r²SCAN predicts that the (110) surface of tetragonal LaC2 [I4/mmm] (8.4 Å film) has a work function φ of 2.25 eV.

GGA-PBEsol predicts that Sr substituting for Y (7-fold site) in LaY2LuO6 [Pm] (1 in 6) has a total magnetic moment per cell of 1 Bohr magnetons and a largest local spin magnetic moment μ_spin of 0.370 Bohr magnetons.

DFT-LDA predicts that a phosphorus-on-carbon substitution (next to 4 Si) in trigonal WSiC2 [P3m1] (substituted fraction x = 1/16) has a density of electronic states g(E) within roughly 0.4 eV on either side of the Fermi level of 0.322 states/eV per atom.

PW91 predicts that monoclinic Cd4Mg2Zn2Se3Te5 [Pm] (remark: doubtful: it includes the strain energy of another functional's geometry) has an energy of mixing ΔE_mix (reference states: Cd4Zn4Se3Te5 and Cd4Mg4Se3Te5, both in space group Pm) of 14.49 meV per atom.

GGA-PBEsol gives a neutral sulfur-on-selenium antisite (site 2 of 4) in monoclinic Pt3TeSSe4 [Cm] (27-site supercell) (remark: doubtful) a density of electronic states g(E) within roughly 0.4 eV on either side of the Fermi level of 0.270 states/eV per atom.

GGA-PBE predicts that the (100) surface of beta-tin-type InSb (t_film = 17.4 Å) (remark: doubtful: it includes the strain energy of another functional's geometry) has a surface energy per unit area of 0.34 J m⁻².

GGA-PBEsol gives the (11-20) surface of trigonal GaBP2 [P3m1] (t_film = 5.2 Å) a conduction band minimum below the vacuum level of 5.30 eV.

BLYP+D3(BJ) gives the (100) surface of orthorhombic ordered Cd0.5Zn0.5Te [Pmn2_1] (t_film = 4.5 Å) an ionization energy of 5.21 eV.

GGA-PBEsol predicts that a neutral hydrogen interstitial in anti-PbCl2-type Rb2S (24-site supercell) has a maximum host-atom displacement of 0.255 Å.

GGA-PBEsol gives a film, in (110) orientation, of SrF2 (approx. thickness 8 Å, Ba instead of the outermost Sr) a computed smallest direct gap of 5.572 eV.

HSE06@PBE gives the (010) surface of Nb2O5 [Pmmn] (19.3 Å film) a computed bandgap energy of 3.17 eV. In experiments on bulk Nb2O5 (amorphous), the band gap is 3.4 eV.

GGA-PBE predicts that rhombohedral Tl6TeO6 [R-3] has a computed smallest direct gap of 1.601 eV.

PET-MAD-S 1.6 (machine-learned potential) predicts that In5As3Sb2 [Cm] has an E_form of -0.31 eV/atom.

DFT-LDA predicts that the (100) surface of orthorhombic BaSi [Cmcm] (t_film = 12.3 Å) has a density of electronic states g(E) within roughly 0.2 eV on either side of the Fermi level of 0.681 states/eV per atom.

PBE+U gives a chlorine-on-oxygen substitution (site 3 of 8) in monoclinic Ti3VO8 [Pm] (substituted fraction x = 1/16) a total magnetic moment per cell of 3 Bohr magnetons and a largest local spin magnetic moment μ_spin of 1.798 Bohr magnetons.

PET-OMAD-S (machine-learned potential) predicts that trigonal InAlPSb [P3m1] has an E_form of -0.13 eV/atom.

HSE gives the (001) surface of galena (PbS) [Fm-3m] (t_film = 18.0 Å) a computed smallest direct gap of 1.674 eV. In experiments on bulk PbS (rocksalt, Fm-3m), the smallest direct gap is 0.41 eV (300 K, direct).

r2SCAN+D3(BJ) predicts that a two-dimensional crystal of rhombohedral Sb2Se2Te [R-3m] (2 ML) has a conduction band minimum below the vacuum level of 4.55 eV.

HSE06@PBE gives the (100) surface of orthorhombic ordered Si0.5Ge0.5O2 [Cmmm] (t_film = 9.2 Å) an ionization energy of 9.21 eV.

optB88-vdW predicts that the (11-20) surface of 2H-CuAlO2 [P63/mmc] (5.8 Å film) (remark: doubtful: it includes the strain energy of another functional's geometry) has a surface energy per unit area of 1.67 J m⁻².

DFT-LDA predicts that B1 SrS has a mean atomic volume of 25.9 A^3/atom. In the lab, it shows a volume of 27.14 Å³/atom (diffraction).

GGA-PBEsol gives the (0001) surface of hcp Pb [P63/mmc] (8.9 Å film) a surface energy per unit area of 0.49 J m⁻². In experiments on Pb (fcc, Fm-3m), the mean surface energy is 0.56 J/m².

GGA-PBE predicts that the (11-20) surface of silver subfluoride (Ag2F) (t_film = 7.6 Å) has a surface energy per unit area of 0.58 J m⁻².

GGA-PBE predicts that the (10-11) surface of rhombohedral MgAl4 [R-3m] (t_film = 5.0 Å) has a work function φ of 4.01 eV.

GGA-PBE predicts that rhombohedral YAlO3 [R-3c] has a lattice parameter a of 5.306 Å, a unit-cell parameter c of 12.76 Å, a D_calc of 5.250 g/cc, an average nearest-neighbor distance ⟨d_NN⟩ of 1.976 Å and an average distance between Y and its 3 nearest neighbours of 2.245 Å. Measurements on YAlO3 (orthorhombic, Pnma) find a density of 5.35 g/cm³ (single crystal, undoped).

GGA-PBE gives cubic ScAuGe [F-43m] a mean atomic volume of 20.7 A^3/atom. Experimentally, ScAuGe (P63mc) has a volume of 18.34 Å³/atom (diffraction).

DFT-LDA gives the (001) surface of lacunar spinel V4GaS8 [F-43m] (t_film = 4.8 Å) (remark: doubtful: it includes the strain energy of another functional's geometry) a surface energy per unit area of 0.66 J m⁻².

PBE+D3(BJ) predicts that trigonal In2GaAs2Sb [P-3m1] (ε_biaxial = -0.8%, strain plane (0001) in the ordered-cell basis) has a density of electronic states g(E) within roughly 0.4 eV on either side of the Fermi level of 0.486 states/eV per atom.

PET-OMAD-S (machine-learned potential) predicts that LiAgS [P42/mmc] has a largest normal-mode wavenumber at the simulation cell's Brillouin-zone center of 369.1 cm^-1.

GGA-PBE predicts that ZnAlGaSe4 [I-4] has an elastic constant C33 of 60.93 GPa, an elastic constant C44 of 32.50 GPa, a largest normal-mode wavenumber at the simulation cell's Brillouin-zone center of 351.5 cm^-1, an energy of mixing ΔE_mix (reference states: ZnAl2Se4 and ZnGa2Se4, both in space group I-4) of 1.341 meV per atom, a Poisson's ratio (Voigt–Reuss–Hill average) of 0.237 and a v_L (polycrystal) of 3.898 km/s.

DFT-LDA gives a sheet of Pt4Se3S3Te2 (remark: doubtful) a conduction band minimum below the vacuum level of 4.95 eV.

B3LYP gives a neutral sulfur self-interstitial in monoclinic InS [C2/m] (36-atom simulation cell, +1% equibiaxial strain parallel to (001)) a computed widest DOS gap near the Fermi level E_F of 1.774 eV and a computed highest occupied to lowest unoccupied eigenvalue gap of 1.774 eV. When undoped InS (Pnnm) is measured, the band gap is 1.9 eV (single crystal, 300 K, optical measurements).